[DFT (LDA)] monoclinic Al-Cu compound Al3Cu5 (space group P2/m, #10), lattice parameters set to Ni3Cu5 values: mean density of states in a window of roughly ±0.2 eV centred on EF = 0.212 states/eV per atom
[DFT-PBEsol] Pb3Ge5 (space group C222): mean density of states in a window of roughly ±0.2 eV centred on EF = 0.453 states/eV per atom
[DFT-PBEsol] rhombohedral HfTaC2 (hafnium tantalum carbide) (space group R-3m, #166): mean density of states in a window of roughly ±0.2 eV centred on EF = 0.239 states/eV per atom
[DFT-r2SCAN] TiW4Ru5 (space group P4/mmm), +1.6% biaxial strain in the (001) plane: mean density of states in a window of roughly ±0.2 eV centred on EF = 0.838 states/eV per atom, average of the two in-plane principal stresses (tension taken as positive) = 6.599 GPa
[DFT-PBE] orthorhombic HFeS2 (space group Cmcm, #63) (remark: doubtful): mean density of states in a window of roughly ±0.2 eV centred on EF = 0.818 states/eV per atom
[r2SCAN+rVV10] Ru3C (space group Cmcm), at 6 GPa: mean density of states in a window of roughly ±0.2 eV centred on EF = 0.861 states/eV per atom
[DFT-PBEsol] tetragonal GdYSi4 (gadolinium yttrium silicide) (space group I-4m2, #119), applied [001]–[100] shear of +2.25%: mean density of states in a window of roughly ±0.2 eV centred on EF = 0.472 states/eV per atom, DOS spin polarization near EF = -13.40 %, largest atomic spin magnetic moment = 6.723 μB, strain-induced change in total energy = 0.820 meV atom⁻¹, σ_shear = 0.635 GPa
[DFT-PBEsol] cubic Ta-Ga-Al compound Ta6GaAl (space group Pm-3, #200): mean density of states in a window of roughly ±0.2 eV centred on EF = 1.294 states/eV per atom
[DFT-PBEsol] tetragonal Ti-Ni-Al compound TiNiAl2 (space group I4/mmm, #139): mean density of states in a window of roughly ±0.2 eV centred on EF = 1.065 states/eV per atom, average vF = 2.160 10⁵ m/s, DOS spin polarization near EF = 1.82 %, largest atomic spin magnetic moment = 0.152 μB
[LDA (VWN)] hexagonal LuAsSe2Te2 (space group P-6m2, #187): mean density of states in a window of roughly ±0.2 eV centred on EF = 0.749 states/eV per atom
[r2SCAN+rVV10] ε-Ag3Sn, +4.5% equibiaxial strain in (010): mean density of states in a window of roughly ±0.2 eV centred on EF = 0.275 states/eV per atom
[DFT-PBEsol] orthorhombic CoNiGeSi (space group Pmm2, #25), +2.4% axial strain along [001] at fixed cross-section: mean density of states in a window of roughly ±0.2 eV centred on EF = 0.531 states/eV per atom, average vF = 3.103 10⁵ m/s, strain-induced change in total energy = 7.488 meV atom⁻¹, σ_uniaxial (tensile > 0) = 7.993 GPa
[DFT-PBE] Co2PdNi4 (space group R-3m), -1.2% biaxial strain in the (0001) plane: mean density of states in a window of roughly ±0.2 eV centred on EF = 1.332 states/eV per atom, DOS spin polarization near EF = -74.28 %, largest atomic spin magnetic moment = 1.781 μB, strain-induced change in total energy = 4.398 meV atom⁻¹, average of the two in-plane principal stresses (tension taken as positive) = -5.254 GPa
[DFT (LDA)] orthorhombic Ti-Ta-Ru-Co compound TiTaRuCo (space group Pmmm, #47): mean density of states in a window of roughly ±0.2 eV centred on EF = 1.045 states/eV per atom, average vF = 3.038 10⁵ m/s, DOS spin polarization near EF = 2.77 %, largest atomic spin magnetic moment = 0.872 μB
[DFT (LDA)] rhombohedral ScGa3B3 (scandium gallium boride) (space group R3m, #160): mean density of states in a window of roughly ±0.2 eV centred on EF = 0.360 states/eV per atom
[TPSS] face-centered cubic Ru: mean density of states in a window of roughly ±0.2 eV centred on EF = 1.071 states/eV per atom, average vF = 6.848 10⁵ m/s
[DFT-PBEsol] CoW2Ge3Si3 (space group I4mm): mean density of states in a window of roughly ±0.2 eV centred on EF = 0.240 states/eV per atom
[DFT-PBE] cubic NiAs (nickel arsenide) (space group F-43m, #216): mean density of states in a window of roughly ±0.2 eV centred on EF = 0.830 states/eV per atom, total energy with respect to the P63/mmc structure = 323.9 meV atom⁻¹
[DFT-PBEsol] hexagonal Si2GeSn (space group P-6m2, #187), +1.2% equibiaxial strain in (0001): mean density of states in a window of roughly ±0.2 eV centred on EF = 0.134 states/eV per atom, strain-induced change in total energy = 3.181 meV atom⁻¹, average of the two in-plane principal stresses (tension taken as positive) = 1.812 GPa
[DFT (LDA)] orthorhombic Zr-W-Cu compound ZrWCu6 (space group Pmm2, #25): mean density of states in a window of roughly ±0.2 eV centred on EF = 0.388 states/eV per atom
[DFT-PBEsol] hexagonal Zr3Co3Ge2Si (space group P-62m, #189): mean density of states in a window of roughly ±0.2 eV centred on EF = 0.763 states/eV per atom, DOS spin polarization near EF = 4.48 %, largest atomic spin magnetic moment = 0.235 μB
[DFT-PBEsol] Ta3Ru2 (space group P4/mmm), +1% biaxial strain in the (100) plane: mean density of states in a window of roughly ±0.2 eV centred on EF = 0.964 states/eV per atom, strain-induced change in total energy = 0.467 meV atom⁻¹, average of the two in-plane principal stresses (tension taken as positive) = 0.610 GPa
[DFT-PBEsol] beta′-NbRu, applied [110]–[001] shear of +1.2%: mean density of states in a window of roughly ±0.2 eV centred on EF = 1.162 states/eV per atom, average vF = 4.634 10⁵ m/s, strain-induced change in total energy = 0.379 meV atom⁻¹, σ_shear = 0.647 GPa
[DFT-PBEsol] hexagonal Na2CuNbO4 (sodium copper niobium oxide) (space group P-6m2, #187): mean density of states in a window of roughly ±0.2 eV centred on EF = 0.206 states/eV per atom
[DFT-PBEsol] ZrGe2 (space group Fddd): mean density of states in a window of roughly ±0.2 eV centred on EF = 0.333 states/eV per atom
[LAK] trigonal PdPtSbI (space group P3m1, #156): mean density of states in a window of roughly ±0.2 eV centred on EF = 0.425 states/eV per atom, average vF = 4.621 10⁵ m/s
[DFT-PBEsol] orthorhombic W-Mo compound W3Mo2 (space group Fmmm, #69): mean density of states in a window of roughly ±0.2 eV centred on EF = 0.514 states/eV per atom
[vdW-DF-C09] tetragonal Sr2Fe2OS2F2 (space group I4/mmm, #139): mean density of states in a window of roughly ±0.2 eV centred on EF = 0.550 states/eV per atom, DOS spin polarization near EF = -32.76 %, largest atomic spin magnetic moment = 3.168 μB; vs measured: ordered moment = 3.3 μB (for Fe, give or take 0.1, taking the structure to be a non-collinear two-k one, at 12 to 20 K, by neutron diffraction, on a powder)
[rSCAN] cubic In2O (indium oxide) (space group Pn-3m, #224): mean density of states in a window of roughly ±0.2 eV centred on EF = 0.415 states/eV per atom
[DFT-PBEsol] orthorhombic Li3NbAs2Cl2 (space group Fmm2, #42), at p = 3 GPa (remark: doubtful): mean density of states in a window of roughly ±0.2 eV centred on EF = 0.361 states/eV per atom
[DFT-PBEsol] MoRh5 (space group Cm): mean density of states in a window of roughly ±0.2 eV centred on EF = 1.089 states/eV per atom
[DFT-PBEsol] tetragonal SrCo2As2 (strontium cobalt arsenide) (space group I4/mmm, #139): mean density of states in a window of roughly ±0.2 eV centred on EF = 0.717 states/eV per atom, DOS spin polarization near EF = 29.12 %, largest atomic spin magnetic moment = 0.430 μB